{"compound": "InS", "space_group": "C2/m", "system": "+1% biaxial strain in the (001) plane", "method": "rev-vdW-DF2", "electron effective mass m* [m_0]": 0.26, "experiment": "unstrained InS (orthorhombic, Pnnm): electron mass 0.4 m_e"}
{"compound": "NiIr", "space_group": "Pm-3m", "system": "at 1.5 GPa", "method": "GGA-PBE", "calculated band gap [eV]": 0.00}
{"compound": "Ge1 O8 Si1 Sn2", "space_group": "#5", "system": "biaxially strained by -0.75% in the (100) plane", "method": "HSE06@PBE", "calculated band gap [eV]": 4.42}
{"compound": "1T-GeSe2", "space_group": "#164", "system": "lattice parameters set to SnSe2 values", "method": "LDA (VWN)", "mean Fermi speed [10⁵ m/s]": 3.228}
{"compound": "B2 Co3 Hf1", "space_group": "#191", "method": "WC", "calculated band gap [eV]": 0.00}
{"compound": "Cd3 S2 Te1", "space_group": "#156", "system": "biaxially strained by -3% in the (0001) plane", "method": "CHGNet 0.3.0 (machine-learned potential)", "strain energy [meV per atom]": 7.503, "direction-averaged in-plane stress σ_ip (positive for tension) [GPa]": -1.343}
{"compound": "AuGaBr4", "system": "sheet", "method": "HSE", "calculated E_g^dir [eV]": 1.819}
{"compound": "Ru1 W3", "space_group": "#223", "method": "GGA-PBEsol", "calculated density [g/cm^3]": 17.78, "mean nearest-neighbour distance [Å]": 2.552, "length of lattice vector a [Å]": 4.959, "mean distance d_avg of the 12 nearest atoms from the Ru site [Å]": 2.772}
{"compound": "HfNb2N3", "space_group": "P-3m1", "method": "PET-OMat-S (machine-learned potential)", "heat of formation [eV/atom]": -1.23}
{"compound": "Mo2 S1 Se3", "system": "nanosheet, strained +1.6% along both in-plane axes", "method": "r²SCAN", "remark": "doubtful", "ionization energy [eV]": 5.82}
{"compound": "NiAs-type SnCu", "method": "GGA-PBE", "remark": "without LO-TO splitting", "highest phonon wavenumber at q = 0 (without LO–TO splitting) [cm⁻¹]": 220}
{"compound": "cementite (Fe3C)", "space_group": "Pnma", "method": "GGA-PBE", "length of lattice vector a [Å]": 5.054, "length of lattice vector b [Å]": 6.742, "cell parameter along the c axis [Å]": 4.502, "calculated density [g/cm^3]": 7.775, "mean nearest-neighbour distance [Å]": 1.986, "shortest bond length from C to its first coordination sphere [Å]": 1.970, "experiment": "a = 5.084, b = 6.757, c = 4.518 Å (320 K, diffraction, on the paper's own axes), density 7.694 g/cm³ (cementite)"}
{"compound": "N1 Ti1", "method": "optB88-vdW", "electronic DOS in a window of about ±0.2 eV centered on the Fermi energy [states/eV per atom]": 0.431, "mean Fermi speed [10⁵ m/s]": 6.874}
{"compound": "Ba2FeTaO6", "space_group": "P4/mmm", "system": "spins alternating (110) planes", "method": "GGA-PBE", "volume per atom [Å3/atom]": 13.9}
{"compound": "hexagonal-diamond Ge", "space_group": "#194", "method": "Tersoff (force field)", "remark": "without LO-TO splitting", "highest phonon wavenumber at q = 0 (without LO–TO splitting) [cm⁻¹]": 330, "experiment": "highest zone-centre phonon 299 cm⁻¹ (4-layer polytype, powder, Raman)"}
{"compound": "Hg2 S1 Te1", "space_group": "#160", "method": "GGA-PBE", "C33 [GPa]": 68.81, "C44 [GPa]": 10.09, "Poisson's ratio (Voigt–Reuss–Hill average)": 0.362, "longitudinal sound velocity v_l (polycrystalline) [km/s]": 2.764, "transverse acoustic velocity v_T in polycrystalline form [km/s]": 1.287, "θ_D from elastic constants [K]": 135.7}
{"compound": "Ga2 S1 Se1", "space_group": "#186", "system": "biaxially strained by -0.5% in the (0001) plane", "method": "PET-MAD-S 1.6+D3(BJ) (machine-learned potential)", "strain energy [meV per atom]": 0.491, "direction-averaged in-plane stress σ_ip (positive for tension) [GPa]": -0.694}
{"compound": "HfGeSi2O8", "space_group": "P3m1", "method": "HSE06@PBE", "calculated band gap [eV]": 5.95}
{"compound": "Ga2Al3", "space_group": "C2/m", "method": "GGA-PBE", "volume per atom [Å3/atom]": 17.2}
{"compound": "K1 La1 Nb2 O6", "space_group": "#123", "system": "biaxially strained by -0.5% in the (100) plane", "method": "MACE-MPA-0 (machine-learned potential)", "volume per atom [Å3/atom]": 13.4}
{"compound": "cubic perovskite PbSnO3", "space_group": "Pm-3m", "method": "PW91", "calculated E_g^dir [eV]": 2.000, "experiment": "PbSnO3 (Fd-3m): band gap 2.8 eV (powder, UV-vis diffuse reflectance)"}
{"compound": "CuPt-type InGaP2", "system": "+1.5% biaxial strain in (0001), no Poisson relaxation", "method": "HSE06@PBE", "calculated band gap [eV]": 1.05, "experiment": "unstrained Ga0.5In0.5P (CuPt-ordered, R3m): band gap 1.85 eV (298 K, ordered alloy, smallest gap observed)"}
{"compound": "Ba1 O6 Sr1 Ti2", "space_group": "#225", "system": "-0.5% axial strain in the [110] direction", "method": "GGA-PBE", "calculated E_g^dir [eV]": 1.783, "experiment": "Ba1 O6 Sr1 Ti2 (alloy, Pm-3m): smallest direct gap 3.96 eV (film, optical transmittance)"}
{"compound": "Br1 N1 Zr1", "system": "nanosheet, strained -1% along both in-plane axes", "method": "RPBE", "calculated E_g^dir [eV]": 2.088}